Simulation summary

compound	symmetry	case	theory	remark	result	expt.
In5NP3As	No. 160	-	revM06	-	theoretical band gap 0.69 eV	-
RuWTaTi	No. 99	-	DFT-PBEsol	-	elastic constant C13 159.5 GPa; elastic constant C33 402.2 GPa; elastic constant C44 94.00 GPa; Drude plasma energy (mean over directions) 5.685 eV; Drude plasma energy (in the basal plane) 5.968 eV; Drude plasma energy (along c) 5.073 eV	-
VTi3Zr2O2	No. 44	uniaxial strain ε = -2.4% along [010]	DFT-PBEsol	without LO-TO splitting	highest zone-center phonon 557 cm-1	-
W2VNb	No. 225	-	DFT-r2SCAN	-	elastic constant C44 45.23 GPa; Poisson's ratio (Hill average) 0.384; longitudinal speed of sound in a polycrystal 4.950 km/s; transverse speed of sound in a polycrystal 2.145 km/s; elastic Debye temperature 288.3 K	-
ZnPtPdSc2	No. 8	-	HISS	-	volume 18.1 Å³/atom	-
GaIr2Sc	No. 225	+1% biaxial strain parallel to (110)	DFT-PBEsol	-	volume 15.0 Å³/atom	-
PtN2O2	No. 166	+4.5% biaxial strain parallel to (0001)	r2SCAN+D3(BJ)	-	energy relative to the unstrained cell 39.60 meV/atom; mean in-plane stress, positive in tension 10.35 GPa	-
RhTi3	No. 225	-	DFT-PBEsol	not the ground state	density of states within about 0.2 eV of the Fermi level 1.578 states/eV per atom; mean Fermi velocity 2.923 10⁵ m/s; spin polarisation near the Fermi level -2.45 %; shear modulus (Hill average) 53.64 GPa; Young's modulus (Hill average) 144.3 GPa; elastic constant C11 224.4 GPa	-
ZnLiAsO4	No. 82	-	DFT-PBEsol	-	elastic constant C13 53.36 GPa; elastic constant C33 75.28 GPa; elastic constant C44 35.74 GPa; Poisson's ratio (Hill average) 0.330; longitudinal speed of sound in a polycrystal 4.716 km/s; transverse speed of sound in a polycrystal 2.377 km/s	-
chalcopyrite SnMgP2	-	-	r2SCAN+D3(BJ)-ATM	-	static dielectric constant 10.5	-
Ag2Ga2TeSe3	C2	on the lattice of Ag2Al2TeSe3	DFT (LDA)	-	theoretical band gap 0.22 eV	-
ordered Mg0.5Cd0.5Se	No. 122	-	HISS+SOC	-	highest zone-centre vibration of the computed cell 294.4 cm⁻¹	-
ZrYN2	No. 123	-	OFR2	-	formation energy -1.96 eV/atom	-
SnAuSb	No. 198	-	r2SCAN+rVV10	doubtful	density of states within about 0.4 eV of the Fermi level 0.379 states/eV per atom	-
InAl3NP3	No. 8	-	DFT-HSE06	doubtful: it includes the strain energy of another functional's geometry	energy of mixing from In4NP3 and Al4NP3 in the Cm structure -35.91 meV/atom	-
HfSc2SrO6	No. 146	-	DFT-r2SCAN	without LO-TO splitting	highest zone-center phonon 683 cm-1	-
ordered Na2Se0.75S0.25	No. 221	-	PET-MAD-S 1.6+D3(BJ) (machine-learned potential)	-	volume 24.4 Å³/atom	-
BeNaAs	No. 187	-	DFT-PBEsol	-	lowest optical phonon at the zone centre (negative if imaginary) 124.3 cm⁻¹	-
SnGeSSe	R3m	-	DFT-PBEsol	doubtful: it relaxed to a cell whose proportions differ from the given one's by over 8%	elastic constant C44 40.37 GPa; Poisson's ratio (Hill average) 0.244; longitudinal speed of sound in a polycrystal 4.043 km/s; transverse speed of sound in a polycrystal 2.352 km/s; elastic Debye temperature 274.2 K	-
Nb3TiS8	No. 12	-	rVV10	-	volume 19.8 Å³/atom	-
BiMgNaO4	No. 82	pressurized to 20 GPa	DFT-r2SCAN	-	lowest optical phonon at the zone centre (negative if imaginary) 71.56 cm⁻¹	-
Ga7P3Bi2Sb2	R3m	-	MS1	doubtful: it includes the strain energy of another functional's geometry	formation energy -0.11 eV/atom	-
SnSrH6	No. 225	-	DFT-r2SCAN	-	theoretical smallest direct gap 2.669 eV	-
HfSc3Ga4Sb4	I4mm	-	r2SCAN+rVV10	-	formation energy -0.54 eV/atom	-
Zn3LiPt2Zr3	No. 189	in the Zr3Pt2PdZn3 lattice	DFT-r2SCAN	-	density of states within about 0.2 eV of the Fermi level 0.524 states/eV per atom	-
SnCaBaSb2	No. 36	-	DFT-PBEsol	-	theoretical smallest direct gap 0.499 eV	-
Mg4CaSrP2As2	No. 8	-	vdW-DF	doubtful	electron effective mass 0.37 m_e	-
ZrSc4Mg3	No. 123	-	DFT-r2SCAN	-	volume 23.6 Å³/atom	-
PbSnGa2Sr3	No. 44	-	DFT-r2SCAN	without LO-TO splitting	highest zone-center phonon 250 cm-1	-
NaF	No. 139	-	HSE06+BSE	-	binding energy of the lowest direct exciton 2.302 eV; energy of the lowest bright exciton 5.073 eV; refractive index at 589 nm with excitons 1.336	NaF (Fm-3m): exciton binding energy = 0.8 eV (tightly bound (Frenkel) exciton), refractive index = 1.3319 (at 405 nm)
ZnV2O6	Amm2	-	DFT-PBEsol	without LO-TO splitting	highest zone-center phonon 1063 cm-1	ZnV2O6 (C2/m): highest zone-centre phonon = 914 cm⁻¹ (powder, Raman)
Nb2TaS6H3	No. 8	in the TaNb2Se6H3 lattice	SevenNet-0+D3(BJ) (machine-learned potential)	-	lowest optical phonon at the zone centre (negative if imaginary) 66.35 cm⁻¹	-